At the SCAN level, monoclinic AsCs<sub>3</sub>Nb<sub>2</sub>Se<sub>11</sub> in Cc shows a theoretical energy gap of 1.43 eV.
At the vdW-DF2 level, ZnAl2O4 spinel in Fd-3m shows a bulk modulus B<sub>0</sub> of 176 GPa. When ZnAl2O4 (Fd-3m) is measured, the bulk modulus is 211 GPa (polycrystal).
According to r2SCANh, rhombohedral BiS<sub>2</sub>Tl in R-3m has a volume of 27.2 Å3/atom. When it is measured, the volume is 26.59 Å³/atom (295 K, diffraction).
According to PET-OMATPES (a learned potential that was trained on r2SCAN), at its own relaxed structure and not DFT's, antifluorite Na<sub>2</sub>S in Fm-3m has a formation enthalpy of -1.28 eV per atom. In the lab, Na2S (Fm-3m) shows a formation enthalpy of -372 kJ/mol (cubic, 298 K).
According to r2SCAN meta-GGA, fcc H<sub>2</sub>Y has a volume of 11.7 Å3/atom. Experimentally, it has a volume of 11.71 Å³/atom (diffraction).
At the HSE06 hybrid DFT level, gamma-Ge<sub>3</sub>N<sub>4</sub> in Fd-3m shows a single-crystal elastic constant C33 of 420 GPa, a single-crystal elastic constant C44 of 248 GPa and a single-crystal elastic constant C66 of 248 GPa.
At the rVV10 level, haydeeite (Cl<sub>2</sub>Cu<sub>3</sub>H<sub>6</sub>MgO<sub>6</sub>) shows a magnetic moment per atom of 0.06 μB/atom.
According to PBE, Reuss's bound, as under hydrostatic pressure, ferroelectric NNaO<sub>2</sub> has a bulk modulus B<sub>0</sub> of 22 GPa. When it is measured, the bulk modulus is 21.9 GPa (single crystal, X-ray diffraction in a diamond anvil cell).